crystal	symmetry	case	theory	result	experiment
Ti2W3N5	C2/m	-	r2SCAN	atomic volume 10.8 A^3/atom	-
Te2Ti	P-31c	-	r2SCAN+rVV10	atomic volume 29.0 A^3/atom	Te2Ti (P-3m1): volume = 26.76 Å³/atom (diffraction)
F5RbSi(001)	P2_1/c	-	r2SCAN+rVV10	surface energy 0.25 J/m2	-
ThU3C4	Cmmm	(201) surface	r2SCAN	surface energy 1.03 J/m2	-